First-principles data

We ran HSE06 on IrRhPt10 (C2/m) and found that its volume is 15 Å^3/atom.
When BaSb2O6 (Pbam) is calculated with PET-OMat-S+D3(BJ) (machine-learned potential), the volume is 14 Å^3/atom. In experiments on BaSb2O6 (P-31m), the volume is 15.59 Å³/atom (294 K, diffraction).
We ran rVV10 on TeCl3 (Cm) and found that its volume is 29 Å^3/atom.
When tetragonal AgHg₂GaTe₄ (I-42m) is calculated with Hartree-Fock, the volume is 36 Å^3/atom.